Computed values

Crystal	Space group	System	experimental value	Functional	Volume [Å³/atom]
ZnHg₃S₂Te₂	R3m	-	-	HISS	28
BaSrCa2Sn2	Pmn21	-	-	DFT (PBEsol)	35
orthorhombic lanthanum yttrium oxide	-	(001) biaxial strain, ε = -2.4%	-	r2SCAN meta-GGA	15
In₃P₂As	P3̄m1	+0.5% uniaxial strain parallel to [0001]	-	DFT (PBEsol)	21
HfTiZnIn	P4mm	(001) biaxial strain, ε = -1.2%	-	HSE06 hybrid DFT	18
In₄NAs₃	P3m1	at 1.5 GPa	-	r2SCAN meta-GGA	24
Pb₃S₂Se	C2/c	(001) biaxial strain, ε = -2.4%	-	HSE06 hybrid DFT	27
Al₂Tl₂SSe₃	P3m1	-	-	MACE-MPA-0 (machine-learned potential)	24
NiAs-type AlP	P63/mmc	at 2 GPa	-	DFT-LDA	15
CaPd2Al	Pmmn	-	-	DFT (PBEsol)	20
SrCaAgAs	F4̄3m	-	-	HSE06 hybrid DFT	26
SbInS₃	P2₁/m	-	-	DFT (PBEsol)	24
NaLi₃Be₂S₄	Cm	-	-	r2SCAN+rVV10	16
In4NPAs2	P3m1	-1.5% biaxial strain in the (10-10) plane	-	SevenNet-0 (machine-learned potential)	25
Al₄SiC₄	P6₃mc	(0001) biaxial strain, ε = +1.5%	unstrained Al4SiC4 (P63mc): volume = 11.20 Å³/atom (298 K, diffraction)	r2SCAN meta-GGA	11
CuF3	C2/m	-0.8% biaxial strain in the (001) plane	-	HSE06+D3(BJ)	12
KNa₂PO₃S	Cm	-	-	DFT (PBEsol)	16
Ag₂ZnSnS₄ (silver zinc tin sulfide)	I4̄	at 8 GPa	-	DFT-LDA	20
Hg₃SeTe₂	I4̄m2	-	-	PET-MAD-S 1.6+D3(BJ) (machine-learned potential)	33
In3AlN3Sb	Pmm2	-	-	DFT (PBEsol)	18
YSc6AlN8	Cmmm	-	-	HSE06 hybrid DFT	11
In4P2BiSb	P-4m2	-	-	PBEsol+D3	30
Sn₂Ge₄Si₃C₃	Cm	-	-	HSE06 hybrid DFT	18
TaW2N3	P63mc	-	-	DFT (PBEsol)	12
WSe₃ (tungsten triselenide)	Pbcm	-	-	HSE12	46
Nb₂SnS₂Se₄	P3m1	-	-	HSE06+D3(BJ)	21
Sn₂GeSi	P6̄m2	-	-	HSE06 hybrid DFT	28
HfNb4	C2/m	-	-	HSE06 hybrid DFT	19
Mg₂NbO₃	C2/m	-	-	HSE12	10
Cs₂SnBrCl₃I₂	Fmm2	(100) biaxial strain, ε = +2%	-	SevenNet-0 (machine-learned potential)	41
W₂Mo₂Se₅Te₃	P3m1	-	-	r2SCAN+rVV10	22
W₃Fe₅	P4/mmm	-	-	HSE06 hybrid DFT	13